LDA run on MnFeSe2 in P-4m2, No. 115 finished: magnetic moment per atom = 0.41 Bohr magnetons per atom
LDA run on InScN2 in P3m1 finished: average electron effective mass = 0.14 m₀
r2SCAN run on TaWRh4Ni2 in Amm2 finished: V/N = 13.5 Å^3/atom
rev-vdW-DF2 run on HfS3 in P21/m, No. 11, uniaxial strain ∥ [010]: +0.5% finished: total energy per atom referenced to zero strain = 0.201 meV/atom, applied uniaxial stress (σ > 0 for tension) = 0.728 GPa
LDA run on BiSbSe3 in Cc, No. 9 finished: calculated lowest direct band-gap energy E_dir = 0.565 eV
HSE06 run on CoPtSe4 in P2/m finished: calculated E_gap = 0.00 eV
HSE06 run on AgGa4AlSe8 in P-42m, No. 111 finished: average electron effective mass = 0.18 m₀
r2SCANh run on KYIn2I6 in R3, No. 146 finished: calculated lowest direct band-gap energy E_dir = 3.474 eV
OFR2 run on CaH2 in Fm-3m, No. 225 finished: V/N = 12.8 Å^3/atom [experiment: CaH2 (Pnma): volume = 11.98 Å³/atom (diffraction)]
WC run on CsTaCl6 in F-43m finished: average electron effective mass = 2.31 m₀
r2SCAN+D3(BJ)-ATM+SOC run on Sr2IrRhZn4 in Amm2, No. 38 finished: density of states N(E) averaged over approximately E_F ± 0.2 eV = 0.500 states/eV per atom
PBEsol run on Rh3Co5 in I-4m2, No. 119 finished: V/N = 11.7 Å^3/atom
HSE06 run on Pt2Al3 in P-3m1, No. 164, uniaxial strain ∥ [0001]: +1.2% finished: density of states N(E) averaged over approximately E_F ± 0.2 eV = 0.149 states/eV per atom, total energy per atom referenced to zero strain = 1.872 meV/atom, applied uniaxial stress (σ > 0 for tension) = 3.081 GPa
PBEsol run on V2GaS4 in Fd-3m (remark: not the ground state) finished: magnetic moment per atom = 0.66 Bohr magnetons per atom
PBEsol run on Pb3HgTe4 in P1, P1 order with 46% unlike pairs finished: V/N = 32.7 Å^3/atom
rev-vdW-DF2 run on IrNiCu9Al in P3m1, No. 156 finished: calculated E_gap = 0.00 eV